Simulation summary

With GGA-PBEsol, we obtain for CsMgBiBr6 in P312 (remark: without LO-TO splitting) a top zone-centre optical mode of 241 cm⁻¹. Calculations on kesterite MnCu2GeS4 with r²SCAN yield a hole eff. mass (directional harmonic avg.) of 0.675 mₑ, a Γ-point frequency of the computational cell's topmost phonon branch of 383.3 cm⁻¹ and a maximum site-projected spin moment of 4.261 μ_B. Experimentally, MnCu2GeS4 (Pmn21) has an ordered moment of 4.3 μB (for Mn, neutron diffraction). With HSE, we obtain for rhombohedral KBrF2 in R-3m, #166 a calculated E_gap of 4.4 eV. With SevenNet-l3i5 (machine-learned potential), we obtain for double perovskite RuLa2LiO6 (remark: not the ground state) an atomic volume of 13 A^3/atom. When it is measured, the volume is 12.20 Å³/atom (diffraction). Calculations on BaCaSe2 in P63/mmc with WC yield a calculated Eg^dir of 2.321 eV. Calculations on monoclinic BiSrBS4 in C2/m, #12 (+2.4% biaxial strain parallel to (100)) with r²SCAN+D3(BJ)-ATM yield a calculated Eg^dir of 2.283 eV. With HSE, we obtain for orthorhombic PWO (PbWO4) in Cmcm, #63 a calculated E_gap of 2.2 eV. In the lab, PbWO4 (scheelite, I41/a) shows a band gap of 3.9 eV. With MACE-MPA-0 (machine-learned potential), we obtain for Ca4MnFeN4 in Cm (remark: not the ground state) an E_f of -0.8 eV/atom.